hcp Ru in P63/mmc, at 4 GPa; DFT-PBEsol; wavenumber of the lowest-lying optical phonon at the Brillouin zone centre (negative if imaginary): 199.5 cm⁻¹
BAl3P2As2 in Pmm2; HSE06@PBE; theoretical band gap: 1.43 eV
rhombohedral AgAsS2 in R-3m, no. 166; DFT-PBE (remark: doubtful: the gap is so narrow that the bands may be inverted); hole effective mass m_h* harmonically averaged over directions: 0.264 m0
tetragonal Cd5Se2Te3 in I-4m2, no. 119, at 4 GPa; DFT-HSE06; theoretical minimum direct band gap: 1.496 eV
HfSnTe4, nanosheet; DFT-PBEsol; E_vac − E_F: 5.17 eV
PbPtS4 in P-3m1; PBE+D3(BJ) (remark: without LO-TO splitting); highest optical phonon frequency at Γ: 309 cm⁻¹
orthorhombic Co2PtO4 in Imma, no. 74; DFT-PBEsol (remark: not the ground state); net spin moment: 0.80 μ_B/atom
trigonal Ba2CrVS6 in P-3m1, no. 164, on the lattice of Ba2TiVS6; WC; electronic density of states near the Fermi level (within about 0.2 eV): 0.368 states/eV per atom; near-E_F spin polarization: 54.25 %; largest on-site spin moment: 2.295 μB
trigonal InGaN2 in P3m1, no. 156, -1.5% uniaxial strain along [1-100]; DFT-PBE; theoretical minimum direct band gap: 0.160 eV [expt.: In0.5Ga0.5N (alloy, wurtzite, P63mc): band gap = 1.75 eV (film, 295 K, optical absorption)]
trigonal PdZr3Ni2Si3 in P3m1, no. 156; DFT-PBEsol (remark: doubtful: it includes the strain energy of another functional's geometry); ΔE_f: -0.49 eV/atom
trigonal Al5InN6 in P31m, no. 157; DFT-r2SCAN (remark: without LO-TO splitting); highest optical phonon frequency at Γ: 775 cm⁻¹
trigonal Ti3GeO8 in P3m1, no. 156, +2% biaxial strain in the (11-20) plane, other dimensions held; MACE-MPA-0 (machine-learned potential); strain energy per atom: 10.02 meV/atom; average in-plane stress (tensile positive): 3.242 GPa
monoclinic GaAlO3 in Cm, no. 8, +2% biaxial strain in the (001) plane; DFT-PBEsol; first-shell O bond distance (max.): 2.109 Å; lattice strain perpendicular to the (001) planes: -1.093 %
MgSiO3 in Imm2, started as Cm; DFT-PBEsol; cell volume per atom: 8.7 Å³ per atom [expt.: MgSiO3 (Pbca): volume = 10.40 Å³/atom (diffraction)]
monoclinic GeCO4 in P2, no. 3; SevenNet-0 (machine-learned potential); cell volume per atom: 10.6 Å³ per atom
tetragonal SiWO5 in I4mm, no. 107, at 10 GPa; DFT-PBEsol; theoretical minimum direct band gap: 1.877 eV
hexagonal WMoS2Se2 in P-6m2, no. 187, +1% biaxial strain in the (0001) plane, other dimensions held; PBE+D3(BJ); mean nearest-neighbor separation: 2.476 Å; minimum distance from Se to its nearest neighbors: 2.529 Å; first-shell Se bond distance (max.): 2.529 Å
CrWCuGa in P4mm, at 12 GPa; DFT (LDA); electronic density of states near the Fermi level (within about 0.4 eV): 0.703 states/eV per atom; largest on-site spin moment: 1.314 μB
trigonal TaSSe in P-3m1, no. 164, P-3m1 order with 10% unlike pairs; RPBE (remark: doubtful); electronic density of states near the Fermi level (within about 0.4 eV): 0.631 states/eV per atom
diamond cubic Si in Fd-3m; SevenNet-l3i5 (machine-learned potential); Hill shear modulus: 48.17 GPa; polycrystalline Young's modulus (Hill): 123.1 GPa; elastic modulus C11: 141.9 GPa; elastic modulus C12: 67.78 GPa; elastic modulus C44: 57.41 GPa; Poisson's ratio from the Hill-averaged bulk and shear moduli: 0.278 [expt.: shear modulus = 66.6 GPa (isotropic aggregate from single-crystal elastic constants), Young's modulus = 162 GPa, C11 = 166 GPa (single crystal, 300 K), C12 = 63.9 GPa (diamond, single crystal, pure), C44 = 80 GPa (single crystal, 300 K), Poisson's ratio = 0.28 (cubic)]
KLaRu2O6 in P4/mmm, +6.75% shear strain between [100] and [001]; DFT-PBE; electronic density of states near the Fermi level (within about 0.2 eV): 0.705 states/eV per atom; strain energy per atom: 12.05 meV/atom; stress in shear: 4.629 GPa
monoclinic Ge2Si3O10 in C2, no. 5; MACE-MPA-0 (machine-learned potential); cell volume per atom: 23.1 Å³ per atom
orthorhombic Sn5C3 in Pmm2, no. 25; LAK (remark: doubtful: it includes the strain energy of another functional's geometry); ΔE_f: 0.87 eV/atom
rock-salt burnt lime; DFT-r2SCAN; theoretical minimum direct band gap: 4.574 eV [expt.: smallest direct gap = 6.88 eV (NaCl structure, 2 K, at X)]